{"formula": "ordered Sc0.25Al0.75N", "sg": "P3m1, No. 156", "xc": "PBEsol", "volume [Å³ per atom]": 11}
{"formula": "Zn2STe", "sg": "R3m", "case": "-1.5% uniaxial strain along [0001], other dimensions held", "xc": "PBE+U", "hole mass (harmonic mean over directions) [m_e]": 0.245, "energy relative to the unstrained cell [meV/atom]": 1.899, "uniaxial stress, positive in tension [GPa]": -1.613}
{"formula": "L12 zirconium trialuminide", "xc": "r²SCAN", "density of states within about 0.2 eV of the Fermi level [states/eV per atom]": 0.424, "shear modulus (Hill average) [GPa]": 74.29, "Young's modulus (Hill average) [GPa]": 182.3, "elastic constant C11 [GPa]": 196.7, "elastic constant C12 [GPa]": 68.58, "elastic constant C44 [GPa]": 82.03, "experiment": "ZrAl3 (tetragonal, I4/mmm): Young's modulus = 196 GPa"}
{"formula": "K2O6BrCl", "sg": "R3m", "xc": "SevenNet-0 (machine-learned potential)", "elastic constant C44 [GPa]": 4.07, "highest zone-centre vibration of the computed cell [cm⁻¹]": 861.1, "energy of mixing from KO3Br and KO3Cl in the R3m structure [meV/atom]": 4.984, "Poisson's ratio (Hill average)": 0.347, "longitudinal speed of sound in a polycrystal [km/s]": 2.694, "transverse speed of sound in a polycrystal [km/s]": 1.304}
{"formula": "antifluorite lithium telluride", "sg": "Fm-3m, No. 225", "case": "+2.4% uniaxial strain along [111]", "xc": "PET-OMAD-S+D3(BJ) (machine-learned potential)", "energy relative to the unstrained cell [meV/atom]": 1.919, "uniaxial stress, positive in tension [GPa]": 1.211}
{"formula": "ordered KLiTe0.75S0.25", "sg": "I4mm, No. 107", "xc": "PET-OMAD-S (machine-learned potential)", "volume [Å³ per atom]": 27}
{"formula": "hexagonal diamond silicon", "case": "+0.8% uniaxial strain along [11-20]", "xc": "PBEsol", "energy relative to the unstrained cell [meV/atom]": 0.631, "uniaxial stress, positive in tension [GPa]": 1.310}
{"formula": "Sc3AlN4", "sg": "I4/mmm", "case": "+1% biaxial strain in the (001) plane", "xc": "LDA", "remark": "doubtful: the gap is so narrow that the bands may be inverted", "hole mass (harmonic mean over directions) [m_e]": 0.329}
{"formula": "AlB2-type yttrium diboride", "case": "at 12 GPa", "xc": "PBEsol", "change in volume [%]": -5.998}
{"formula": "zinc-blende aluminum phosphide", "case": "-0.5% biaxial strain in the (001) plane", "xc": "PBEsol", "lowest optical phonon at the zone centre (negative if imaginary) [cm⁻¹]": 436.9, "mean lattice thermal conductivity at 300 K [W/(m K)]": 86.54, "lattice thermal conductivity across the c axis at 300 K [W/(m K)]": 86.83, "lattice thermal conductivity along the c axis at 300 K [W/(m K)]": 85.97, "mean lattice thermal conductivity at 300 K with a single isotope of each element [W/(m K)]": 86.54, "experiment": "unstrained AlP (F-43m): thermal conductivity = 0.9 W/(cm K), or 90 W/(m K) (300 K); unstrained AlP (sphalerite, F-43m): thermal conductivity = 92 W/(m K) (300 K)"}
{"formula": "tungsten", "xc": "PW91", "density of states within about 0.4 eV of the Fermi level [states/eV per atom]": 0.478}
{"formula": "RuIrSi2", "sg": "P4/mmm", "case": "on the lattice of RuCoSi2", "xc": "PBEsol", "density of states within about 0.2 eV of the Fermi level [states/eV per atom]": 0.619, "mean Fermi velocity [10⁵ m/s]": 3.669}
{"formula": "GaBNP", "sg": "P3m1, No. 156", "xc": "HSE06", "computed smallest direct gap [eV]": 1.455}
{"formula": "magnesium cyanamide", "sg": "R-3m, No. 166", "xc": "PBEsol", "mean electron effective mass [electron masses]": 0.94}
{"formula": "magnesium metagermanate", "sg": "R-3c, No. 167", "xc": "PBE", "volume [Å³ per atom]": 12, "experiment": "MgGeO3 (C2/c): volume = 10.88 Å³/atom (293 K, diffraction)"}
{"formula": "ordered Si0.5Sn0.5", "sg": "P63mc, No. 186", "case": "+1.5% biaxial strain in the (0001) plane", "xc": "LDA", "remark": "doubtful: the gap is so narrow that the bands may be crossed or inverted", "computed smallest direct gap [eV]": 0.060}
{"formula": "β-brass (ZnCu)", "xc": "PBEsol", "resistivity at 300 K [μΩ cm]": 4, "experiment": "resistivity = 5 μΩ cm"}
{"formula": "scheelite SrWO4", "sg": "I41/a", "xc": "PBEsol", "volume [Å³ per atom]": 14}
{"formula": "2H-SiC", "sg": "P63mc", "case": "+4.5% biaxial strain in the (10-10) plane", "xc": "PBEsol on HSE06 bands with spin–orbit coupling", "electron mobility at 300 K (mean over directions) [cm²/(V s)]": 644.0, "electron mobility at 300 K (in the strained plane, on average) [cm²/(V s)]": 814.8, "electron mobility at 300 K (normal to the strained plane) [cm²/(V s)]": 302.4, "hole mobility at 300 K (mean over directions) [cm²/(V s)]": 438.0, "hole mobility at 300 K (in the strained plane, on average) [cm²/(V s)]": 219.5, "hole mobility at 300 K (normal to the strained plane) [cm²/(V s)]": 875.2, "experiment": "unstrained SiC (6-layer polytype, P63mc): hole mobility = 90 cm²/(V s) (300 K, handbook's upper value for pure samples); unstrained SiC (phase not stated): electron mobility = 400 cm²/(V s)"}
{"formula": "Ni2LaP2", "sg": "I4/mmm, No. 139", "xc": "PBEsol", "resistivity times mean free path, ρλ (along c) [10⁻¹⁶ Ω m²]": 12.66}
{"formula": "IrAg", "sg": "P4/mmm, No. 123", "xc": "r²SCAN", "density of states within about 0.4 eV of the Fermi level [states/eV per atom]": 0.930, "spin polarisation near the Fermi level [%]": -29.22, "largest spin moment on one atom [μB]": 0.931}
{"formula": "Mo2CSi", "sg": "P-6m2, No. 187", "xc": "PBEsol", "formation energy [eV per atom]": -0.2}
{"formula": "Bi3Y4As", "sg": "Pm-3m, No. 221", "xc": "PET-OMAD-S (machine-learned potential)", "volume [Å³ per atom]": 29}
{"formula": "BP", "sg": "P-6m2", "xc": "LDA (VWN)", "mean electron effective mass [electron masses]": 0.33, "experiment": "BP (zincblende, F-43m): electron mass = 0.67 m_e (300 K)"}
{"formula": "AlB2N2P", "sg": "P3m1, No. 156", "case": "+1.5% biaxial strain in the (0001) plane", "xc": "LAK", "computed smallest direct gap [eV]": 1.839}
{"formula": "Ru5Ir", "sg": "P-6m2, No. 187", "xc": "r²SCAN", "computed band gap [eV]": 0.0}
{"formula": "NiAs-type ScTe", "sg": "P63/mmc", "xc": "RPBE", "volume [Å³ per atom]": 26}
{"formula": "NbSiAs", "sg": "P4/nmm", "case": "+2% biaxial strain in the (001) plane, other dimensions held", "xc": "PBEsol", "mean distance to the nearest neighbour [Å]": 2.631, "shortest distance from As to its first shell of neighbours [Å]": 2.711, "longest distance from As to its first shell of neighbours [Å]": 3.082}
{"formula": "tetragonal PbTiO3", "sg": "P4mm", "xc": "PBEsol", "remark": "doubtful", "mean electron effective mass [electron masses]": 0.80}
{"formula": "Ga3Sb2As", "sg": "I-4m2, No. 119", "xc": "PBEsol", "elastic constant C44 [GPa]": 41.41, "Poisson's ratio (Hill average)": 0.254, "Vickers hardness (empirical estimate) [GPa]": 4.972, "longitudinal speed of sound in a polycrystal [km/s]": 4.263, "transverse speed of sound in a polycrystal [km/s]": 2.448, "elastic Debye temperature [K]": 271.3}
{"formula": "fcc lead", "xc": "MACE-MPA-0 (machine-learned potential)", "volume [Å³ per atom]": 31, "experiment": "volume = 30.32 Å³/atom (diffraction)"}
{"formula": "c-boron arsenide", "case": "+3% biaxial strain in the (001) plane", "xc": "WC", "computed band gap [eV]": 0.5, "experiment": "unstrained BAs (zincblende, F-43m): band gap = 1.82 eV"}